In4AsSb3 (P-4m2) by SCAN0 → theoretical bandgap 0.82 eV
Sn₂ScLiO₆ (R3), -1.2% [0001] uniaxial strain by HSE06 → V/N 11.4 Å3/atom
YSc2In3Te4S2 (C2) by HLE17 (remark: doubtful) → average electron effective mass 1.39 mₑ
AuNi₄Lu (F4̄3m) by r2SCAN-L → V/N 13.6 Å3/atom
ScSbCr2O6 (R3) by HSE06 (remark: not the ground state) → theoretical bandgap 2.83 eV
CeAgGe (P63mc) by PBEsol → lattice parameter along the a axis 4.504 angstrom, length of lattice vector c 7.365 angstrom, mass density 8.229 g/cm3, mean NN distance 2.776 angstrom [measured: a = 4.544, c = 7.711 Å (diffraction)]
Mg₅S₃SeTe (Imm2) by PET-MAD-S 1.6 (machine-learned potential) → V/N 25.4 Å3/atom
InAgRb₂F₆ (Fm3̄m) by PET-OMAD-S (machine-learned potential) → lowest q = 0 optical phonon frequency ν_opt (minus sign if imaginary) -67.68 cm-1
Sc₄SSeTe₄ (Pm) by rVV10 (remark: without LO-TO splitting) → highest phonon wavenumber at q = 0 (without LO–TO splitting) 282 cm-1
Al₂Ga₂AsP₂Sb (Cmm2) by GFN1-xTB (tight binding) → V/N 23.2 Å3/atom
CdPb₂S₂Se (Cm) by PBEsol → incompressibility 40 GPa
Al₄RuZr₅ (P4/mmm) by PBEsol → enthalpy of formation -0.45 eV per atom
AlCsSe₂ (C2/c) by r2SCAN → average electron effective mass 0.29 mₑ
Cs₂TeF₄Cl₂ (I4/mmm) by SG4 (remark: doubtful: it includes the strain energy of another functional's geometry) → enthalpy of formation -2.08 eV per atom
Al₂Co (Fm3̄m) by r2SCAN → lattice parameter along the a axis 5.607 angstrom, mass density 4.253 g/cm3, mean NN distance 2.428 angstrom, average distance from Al to its 4 nearest neighbors 2.428 angstrom
Ag₂CaGeS₄ (I222) by PET-OMat-S (machine-learned potential) → lowest q = 0 optical phonon frequency ν_opt (minus sign if imaginary) 29.77 cm-1